First-principles data

TiO2 [Fd-3m], +1.5% biaxial strain in the (001) plane by DFT (LDA) -> static ε$_r$ 6.9 [expt.: unstrained TiO2 (phase not stated): static permittivity = 104 (ceramic, microwave)]
tetragonal indium vanadate (InVO$_4$) [I4$_1$/a, tetragonal] by DFT-PBEsol -> static ε$_r$ 21.2
orthorhombic Y$_2$ScInN$_4$ [Pmmm, orthorhombic] by DFT-PBE (remark: doubtful) -> static ε$_r$ 256.6
trigonal BeZnTe$_2$ [P3m1, trigonal] by DFT-PBEsol -> static ε$_r$ 9.7
B1 lithium chloride, +2.4% isotropic strain within the (110) plane by DFT-PBEsol -> static ε$_r$ 13.8 [expt.: unstrained LiCl (Fm-3m): static permittivity = 11.05 (298 K, at 2 MHz)]
cubic TiPtSn [F$\bar{4}$3m, cubic], with the lattice vectors of TiPtGe by DFT-PBE -> static ε$_r$ 22.7
rhombohedral gallium phosphide (GaP) [R$\bar{3}$m, rhombohedral] by DFT (r2SCAN) -> static ε$_r$ 12.2 [expt.: GaP (zincblende, F-43m): static permittivity = 11.1 (300 K)]
rhombohedral calcium cyanamide (CaCN$_2$) [R$\bar{3}$m, rhombohedral], under uniaxial strain of +1.2% in the [11$\bar{2}$0] direction by DFT-PBE -> static ε$_r$ 8.4
4H-SiC [P63mc], at 3 GPa by DFT-PBE -> static ε$_r$ 10.5 [expt.: SiC (4H, P63mc) at ambient pressure: static permittivity = 10.2]
cadmium telluride (CdTe) by DFT-PBE (remark: doubtful) -> static ε$_r$ 13.2 [expt.: static permittivity = 10.2 (zincblende, 300 K)]
trigonal BeZnS$_2$ [P3m1, trigonal] by DFT-PBE -> static ε$_r$ 8.3
rhombohedral KInS$_2$ [R$\bar{3}$m, rhombohedral] by DFT-PBEsol -> static ε$_r$ 12.8
LiH [Fm-3m], -2% uniaxial strain along [111] by DFT-PBE -> static ε$_r$ 14.4 [expt.: unstrained LiH (Fm-3m): static permittivity = 13.2 (298 K, 6Li isotope)]
AlSb [F-43m], +1.2% biaxial strain in the (111) plane by DFT-PBEsol (remark: doubtful) -> static ε$_r$ 13.6 [expt.: unstrained AlSb (zincblende, F-43m): static permittivity = 11]
MgZnO2 [R-3m], +2% biaxial strain in the (0001) plane by DFT-PBE -> static ε$_r$ 21.4
trigonal lanthanum lutetium oxide (LaLuO$_3$) [P3m1, trigonal] by DFT-PBEsol -> static ε$_r$ 21.2 [expt.: LaLuO3 (perovskite, Pnma): static permittivity = 22 (single crystal)]
trigonal InAlN$_2$ [P3m1, trigonal], under uniaxial strain of +0.75% in the [1$\bar{1}$00] direction by DFT-PBEsol (remark: doubtful) -> static ε$_r$ 11.1
rhombohedral NaLiNb$_2$O$_6$ [R3, rhombohedral], pressure: 4 GPa by DFT-PBEsol -> static ε$_r$ 40.4
rhombohedral GaAl$_3$S$_6$ [R3, rhombohedral] by DFT-PBE -> static ε$_r$ 18.7
gallium nitride (GaN), -1.2% isotropic strain within the (11$\bar{2}$0) plane by DFT-PBE -> static ε$_r$ 10.6 [expt.: unstrained GaN (2H, P63mc): static permittivity = 8.9]
orthorhombic MgZn$_2$Te$_3$ [Imm2, orthorhombic] by DFT-PBEsol -> static ε$_r$ 10.2
otavite (cadmium carbonate), +3% isotropic strain within the (0001) plane by DFT-PBEsol -> static ε$_r$ 10.4
orthorhombic iron disulfide, under biaxial strain of +3% in the (001) plane, other dimensions fixed by DFT-PBE (remark: doubtful) -> static ε$_r$ 29.5 [expt.: unstrained FeS2 (Pa-3): static permittivity = 24.11]
hexagonal MoSSe [P$\bar{6}$m2, hexagonal], under biaxial strain of +1.6% in the (0001) plane, other dimensions fixed by PBE+D3(BJ) (remark: doubtful) -> static ε$_r$ 14.1
PbSb2O6-type CaSb2O6 [P-31m], +2.25% uniaxial strain along [1-100], other dimensions held by DFT-PBEsol -> static ε$_r$ 9.9
trigonal Mo$_2$Se$_3$Te [P3m1, trigonal], +0.8% isotropic strain within the (0001) plane by PBE+D3(BJ) (remark: doubtful) -> static ε$_r$ 16.4
trigonal Li$_3$LaPSb [P3m1, trigonal] by DFT-PBE (remark: doubtful) -> static ε$_r$ 29.4
rhombohedral magnesium aluminate (MgAl$_2$O$_4$) [R3m, rhombohedral], -0.5% isotropic strain within the (0001) plane by DFT-PBE -> static ε$_r$ 8.8 [expt.: unstrained MgAl2O4 (Fd-3m): static permittivity = 7.9 (polycrystal, 96.6% dense, 295 K, Hakki-Coleman microwave resonator)]
scheelite-type NaO$_4$I, pressure: 6 GPa by DFT-PBE -> static ε$_r$ 9.8 [expt.: NaO4I (scheelite structure, I41/a) at ambient pressure: static permittivity = 6.3 (polycrystal, 298 K)]
tetragonal BaLiAgGeSe$_4$ [I$\bar{4}$, tetragonal], +3% [001] uniaxial strain, lateral dimensions fixed by DFT-PBEsol (remark: doubtful) -> static ε$_r$ 11.5
GeSiO4 [Cmmm], +2% biaxial strain in the (100) plane by DFT-PBEsol -> static ε$_r$ 14.3
LiBO2 [P21/c], at 6 GPa by DFT-PBEsol -> static ε$_r$ 6.3